Computed values

Within r2SCAN, the P_S defect in ordered MgS0.25Se0.75 (Pmn2_1, orthorhombic) (1/4 substitution) is found to have a net magnetic moment of the simulation cell (spin only) of 1 Bohr magnetons and a largest atomic spin magnetic moment of 0.469 Bohr magnetons. Within SCAN+rVV10, the neutral Te_Hg defect in HgNaKTe2 (I-4m2, tetragonal) (25-atom host supercell) is found to have a calculated largest gap near EF of 0.992 eV and a calculated ε(lowest unoccupied) − ε(highest occupied) of 0.992 eV. Pt2Ti2Se7Te (Pm, monoclinic) was studied in rVV10, where its density of electronic states g(E) within roughly 0.4 eV on either side of the Fermi level equals 0.448 states/eV per atom. Within HLE16, AgCsSe4 (P2_12_12_1, orthorhombic) is found to have a calculated largest gap near EF of 1.645 eV and a calculated ε(lowest unoccupied) − ε(highest occupied) of 1.645 eV. Experimentally, it has a band gap of 1.63 eV (optical diffuse reflectance). Within WC, the Sb_Te defect (6-fold site) in MnCaBaTe3 (Cmcm, orthorhombic) (1/18 substitution) (remark: not the ground state; doubtful: it includes the strain energy of another functional's geometry) is found to have a substitutional energy of 1.47 eV. Within N12-SX, a (11-20)-oriented surface of Al3InAs3Sb (P3m1, trigonal) (thickness t = 10.4 Å) is found to have a calculated bandgap energy of 1.66 eV. The (001) surface of Ti2TaMo6 (C2/m) (8.2 Å film) was studied in rev-vdW-DF2 (remark: doubtful: it includes the strain energy of another functional's geometry), where its γ_surf equals 3.09 J/m2. AlInSrTe4 (P4/nbm, tetragonal) was studied in HSE12, where its calculated smallest direct gap equals 2.017 eV. In substituting for Sn in SnSi2As4 (P-42m) (1 in 4) was studied in HSE06, where its calculated largest gap near EF equals 0.270 eV and its calculated ε(lowest unoccupied) − ε(highest occupied) equals 0.000 eV. Within r2SCAN, a neutral Mn vacancy (11-fold site) in CaMn6As4 (P-6m2) (33-atom cell) (remark: not the ground state) is found to have a density of electronic states g(E) within roughly 0.4 eV on either side of the Fermi level of 0.581 states/eV per atom, a spin polarisation near the Fermi level of -15.08 %, a net magnetic moment of the simulation cell (spin only) of 58.08 Bohr magnetons and a largest atomic spin magnetic moment of 3.850 Bohr magnetons. IrMnZrSi (F-43m, cubic) was studied in r2SCAN (remark: doubtful), where its conduction-band effective mass equals 1.33 m_e. Within WC, a (010)-oriented surface of Mo3GeSi5 (Imm2, orthorhombic) (thickness t = 9.6 Å) is found to have a work function φ of 4.90 eV. SnGe8Si3 (Pmm2, orthorhombic) was studied in r2SCAN, where its unit-cell parameter a equals 4.016 Å, its b-axis lattice constant equals 4.020 Å and its unit cell dimension c equals 17.05 Å. A (11-20)-oriented surface of ordered Ga0.75Al0.25As (P3m1, trigonal) (thickness t = 8.0 Å) was studied in PBE0@PBE, where its calculated bandgap energy equals 2.76 eV. In the lab, Ga0.75Al0.25As (alloy, F-43m) shows a band gap of 1.81 eV (film, 300 K, direct, reflectivity). Within rVV10, a two-dimensional (2D) nanosheet of VTiHfSe6 (Cm, monoclinic) (1-layer) is found to have a cleavage energy Ecl of 0.43 J/m2. Y2Ga2ICl7 (P1) was studied in optB86b-vdW (remark: doubtful: it includes the strain energy of another functional's geometry), where its E_form equals -1.85 eV atom⁻¹. A (11-20)-oriented surface of NaCsPH (P3m1, trigonal) (thickness t = 10.2 Å) was studied in HISS, where its calculated bandgap energy equals 1.71 eV. The Bi_Sb defect (6-fold site) in Pd6YSb4 (P-6m2, hexagonal) (1/12 substitution) was studied in r2SCAN, where its unit-cell parameter a equals 7.736 Å, its unit cell dimension c equals 4.169 Å, its average bond length at the dopant site (6 nearest neighbors) equals 2.835 Å and its change in average atomic volume equals 0.746 %. The (110) surface of MgIrRhAl (F-43m) (6.4 Å film) was studied in vdW-DF2, where its work function φ equals 4.74 eV. The Mn_Mo defect in Fe4MoTa (F-43m, cubic) (1/4 substitution) was studied in r2SCAN, where its density of electronic states g(E) within roughly 0.4 eV on either side of the Fermi level equals 0.690 states/eV per atom, its spin polarisation near the Fermi level equals 12.64 %, its net magnetic moment of the simulation cell (spin only) equals 41.08 Bohr magnetons and its largest atomic spin magnetic moment equals 3.630 Bohr magnetons. Within PBEsol, the neutral Vac_V defect (site 4 of 8) in CoIrV2Si2 (Pm, monoclinic) (48-atom supercell, referenced to the pure elements) is found to have a defect formation enthalpy ΔHf of 2.95 eV. Within optB88-vdW, the (10-10) surface of Hf2VN3 (P-3m1) (8.1 Å film) (remark: doubtful: it includes the strain energy of another functional's geometry) is found to have a γ_surf of 2.84 J/m2. The Hg_In defect (12-fold site) in Sn3Au2In2 (I4mm, tetragonal) (1/10 substitution) was studied in WC, where its density of electronic states g(E) within roughly 0.4 eV on either side of the Fermi level equals 0.393 states/eV per atom. SrCa3Zn4O8 (Pm) was studied in r2SCAN, where its mean Sr–neighbor distance (7 nearest neighbors) equals 2.543 Å and its mean Ca–neighbor distance (7 nearest neighbors) equals 2.464 Å.